compound; symmetry; case; theory; remark; result; measured
CoRuCuAl₂; P4mm; 1:1 superlattice; PET-OMat-S (machine-learned potential); -; B0 168 GPa; -
La₂AgAuO₄; P2; 2:2 superlattice; DFT-PBEsol; -; hole effective mass (harmonic mean over directions) 0.693 m_0; -
Gd₂VAsO₈; I-4m2; 1:1 superlattice; DFT-r2SCAN; -; "highest Γ-point phonon frequency of the simulation cell 899.3 1/cm; largest single-site spin moment (m_max) 6.754 μ_B"; -
Ni₄CuAgPb₂; P2₁/m; 2:2 superlattice; MACE-MPA-0 (machine-learned potential); doubtful; "Voigt–Reuss–Hill shear modulus 24.00 GPa; aggregate Young's modulus Y (VRH) 66.74 GPa; ν_VRH 0.390; aggregate compressional wave velocity VP 3.433 km s⁻¹; transverse elastic wave velocity in the polycrystal 1.456 km s⁻¹; Debye temperature (elastic) 198.5 K"; -
TaVCo₂Ni₂Si₆; Pm; 1:1 superlattice; SevenNet-l3i5 (machine-learned potential); -; formation enthalpy -0.4 eV atom⁻¹; -
TaAu4Ag; P4/mmm; -; DFT-PBEsol; -; cell volume per atom 17 Å³ per atom; -
Cu6InSn; P4/mmm; 1 + 1 superlattice; PET-OMAD-S (machine-learned potential); -; "Voigt–Reuss–Hill shear modulus 28.35 GPa; aggregate Young's modulus Y (VRH) 78.74 GPa; ν_VRH 0.389; aggregate compressional wave velocity VP 4.085 km s⁻¹; transverse elastic wave velocity in the polycrystal 1.745 km s⁻¹; Debye temperature (elastic) 245.3 K"; -
L10 CoPt; P4/mmm; -; PBEsol+DMFT; -; computed band gap Eg 0.0 eV; CoPt (phase not stated): band gap 0 eV (metallic, no gap)
Sr3CaAg2Sb2; P-4m2; -; DFT-HSE06; -; computed band gap Eg 0.2 eV; -
Fe6AlCd; P-4m2; 2 + 2 superlattice; DFT-PBEsol; -; "theoretical density 7.956 g/cc; mean NN distance 2.346 Å; cell length a 4.625 Å; cell length c 9.261 Å; Al–neighbour distance averaged over the 12 closest atoms 2.551 Å; Cd–neighbour distance averaged over the 12 closest atoms 2.625 Å"; -
MnPtSe₄; C2/m; -; rMGGAC; -; largest single-site spin moment (m_max) 3.584 μ_B; -
Mg₂Cd₂SSe₃; Cm; -; DFT-PBEsol; -; me* 0.13 m_0; -
LaPdGa2Si; Imm2; -; vdW-DF-C09; -; DOS near EF (about ±0.4 eV) 0.284 states/eV per atom; -
Zr4MnFe3; P4/mmm; -; BLYP; doubtful: the average over energy may be far from the value at the Fermi level itself, and can even change the other way; DOS near EF (about ±0.4 eV) 0.693 states/eV per atom; -
NbAs; I4₁md; -; DFT-PBEsol; -; computed band gap Eg 0.0 eV; band gap 0 eV (metallic, no gap)
NbRuO₄; Cmmm; 1:1 superlattice; DFT-r2SCAN; -; computed band gap Eg 0.0 eV; -
YCu₃P₂; P-3m1; -; PET-MAD-S 1.6 (machine-learned potential); -; formation enthalpy -0.7 eV atom⁻¹; -
MnNiSe₂; P-4m2; -; DFT-HSE06; -; DOS near EF (about ±0.4 eV) 0.378 states/eV per atom; -
Cu4Ge2Se3S3; Pmm2; 2 + 2 superlattice; DFT-HSE06; doubtful: it includes the strain energy of another functional's geometry; formation enthalpy -0.4 eV atom⁻¹; -
Nb3Ru; Cmcm; -; PET-OMAD-S (machine-learned potential); -; cell volume per atom 16 Å³ per atom; -
ordered Cd₀.₅Hg₀.₅Se; P4/nmm; 4:4 superlattice; DFT-r2SCAN; -; cell volume per atom 23 Å³ per atom; -
Mn2Al4GaGe; P-3m1; 2 + 2 superlattice; DFT-PBEsol; -; cell volume per atom 14 Å³ per atom; -
Ta₄CoNi; Cmme; 1:1 superlattice; DFT-r2SCAN; -; "reflectance at 589 nm 57.95 %; index of refraction at 193 nm 1.730"; -
Pd₄CoNi; P4/nmm; -; DFT-HSE06; -; computed band gap Eg 0.0 eV; -